DFT results

PBEsol predicts that TiO2 (titanium dioxide) (#137) (with the lattice vectors of HfO2) has a lowest ω_opt(Γ) (< 0 if imaginary) of -123.9 cm-1, a relative permittivity ε_r (electronic contribution, averaged over directions) of 8.716, an orientationally averaged refractive index in the long-wavelength limit of 2.952 and a linear birefringence (e-ray index minus o-ray index) of -0.582. In experiments on unstrained TiO2 (P42/mnm), the electronic permittivity is 6.34 (average over crystal directions). In experiments on unstrained TiO2 (anatase, I41/amd), the refractive index is 2.6 (at 589 nm, natural mineral). In experiments on unstrained TiO2 (rutile, P42/mnm), the size of the birefringence is 0.287 (mean value).